Computed values

PBE+D3(BJ) predicts that trigonal tellurium (ε_[0001] = +2.4%, uniaxial) has a lattice constant a of 4.266 Å, a lattice constant c of 6.116 Å, a density of 6.594 g/cm³, a mean distance to the nearest neighbour of 2.922 Å, a shortest distance from Te to its first shell of neighbours of 2.922 Å and a longest distance from Te to its first shell of neighbours of 2.922 Å. Experiment gives unstrained Te (A8 (Se type), hexagonal, P3121) a = 4.457, c = 5.927 Å (298 K). Experiment gives unstrained Te (hexagonal (trigonal symmetry), P3121) a density of 6.24 g/cm³ (298 K). PBE+D3(BJ) predicts that rhombohedral SbI3 (R-3) (+3% biaxial strain in the (0001) plane) has a lattice constant a of 7.608 Å, a lattice constant c of 20.09 Å, a density of 4.970 g/cm³, a mean distance to the nearest neighbour of 3.017 Å, a shortest distance from Sb to its first shell of neighbours of 3.017 Å and a longest distance from Sb to its first shell of neighbours of 3.079 Å. Measurements on unstrained SbI3 (R-3) find a density of 4.92 g/cm³ (290 K). Measurements on unstrained SbI3 (rhombohedral, R-3) find a = 7.505, c = 20.966 Å (300 K, hexagonal setting, synchrotron powder XRD). GGA-PBE predicts that HfZr₂TiN₄ (Pmm2) (Pmm2 configuration, 62% heteroatomic pairs) has a lattice constant a of 3.131 Å, a lattice constant b of 5.407 Å, a lattice constant c of 5.413 Å, a density of 8.424 g/cm³ and a mean distance to the nearest neighbour of 2.245 Å. GGA-PBE gives Ba2ZrTiO6 (P4mm) a lattice constant a of 4.140 Å, a lattice constant c of 8.228 Å, a density of 6.003 g/cm³ and a mean distance to the nearest neighbour of 2.189 Å. GGA-PBE gives Hf₂Si₂SeS (P4mm) (ε_[001] = +0.5%, uniaxial) a lattice constant a of 3.555 Å, a lattice constant c of 8.396 Å, a density of 8.204 g/cm³, a mean distance to the nearest neighbour of 2.641 Å, a shortest distance from Se to its first shell of neighbours of 2.738 Å and a longest distance from Se to its first shell of neighbours of 2.738 Å. GGA-PBE predicts that Fe (I4/mmm) (-1.2% uniaxial strain along [001]) has a lattice constant a of 2.426 Å, a lattice constant c of 3.639 Å, a density of 8.662 g/cm³, a mean distance to the nearest neighbour of 2.426 Å, a shortest distance from Fe to its first shell of neighbours of 2.426 Å and a longest distance from Fe to its first shell of neighbours of 2.500 Å. In the lab, unstrained Fe (α, Im-3m) shows a density of 7.87 g/cm³. GGA-PBEsol gives K3SbS4 (I-43m) a lattice constant a of 7.670 Å, a density of 2.703 g/cm³ and a mean distance to the nearest neighbour of 2.654 Å. GGA-PBE predicts that a free-standing 2D crystal of TiSnS₄ has a lattice constant a of 3.549 Å, a lattice constant b of 6.300 Å, a mean distance to the nearest neighbour of 2.485 Å and a height between the outermost atoms of 2.905 Å.